First-principles data

Compound  Symmetry  Method  Average volume per atom [Å^3/atom]  experimental value
Ca$_{3}$Th$_{3}$Sb$_{2}$Se$_{6}$  C2, #5  r2SCAN meta-GGA  27  -
NiFe2O4  P-1  r2SCAN+U  10  -
Li$_{2}$PdO$_{2}$  I4/mmm, #139  r2SCAN meta-GGA  10  Li2PdO2 (Immm): volume 10.41 Å³/atom (diffraction)
ScTiFeSi$_{2}$  C2/m, #12  r2SCAN meta-GGA  15  -
MnFe2O2F4  Pnnm  r2SCAN+U  12  -
TiGe$_{2}$O$_{6}$  C2, #5  DFT (PBE)  16  -
Na$_{3}$Li$_{2}$BO$_{4}$  C2/c, #15  DFT (PBE)  10  -
Ag$_{3}$Sb  Pm$\bar{3}$n, #223  DFT (PBEsol)  19  Ag3Sb (Pmm2): volume 18.93 Å³/atom (diffraction)